[DD-r2SCANH] BeO in P63/m, at 4.5 GPa: calculated smallest direct gap = 10.47 eV; vs experimental value: BeO (wurtzite, P63mc) at ambient pressure: band gap 10.6 eV
[PBEsol] monoclinic digallium triselenide, (001) in-plane biaxial strain of -0.8%: volume = 24.0 Å³ per atom; vs experimental value: unstrained Ga2Se3 (Cc): volume 24.56 Å³/atom (diffraction)
[PET-OMat-S (machine-learned potential)] Na₂SnAs₂ in P3̄m1, no. 164: elastic constant C44 = 20.63 GPa, Poisson's ratio (Hill average) = 0.390
[HSE06] WZr₂TiN₂ in Amm2, no. 38: density of states within about 0.2 eV of the Fermi level = 0.432 states/eV per atom